{"compound": "rhombohedral BS3Sc", "space_group": "R-3c", "method": "MACE-MPA-0 (machine-learned potential)", "bulk elastic modulus [GPa]": 75}
{"compound": "α-SnSe", "space_group": "Pnma", "system": "sheet, 2 layers", "method": "rev-vdW-DF2", "E_vac − E_CBM [eV]": 3.73, "observed": "SnSe (orthorhombic (GeS-type, Pnma)): electron affinity = 4.03 eV ((100) face, photoemission plus optical absorption)"}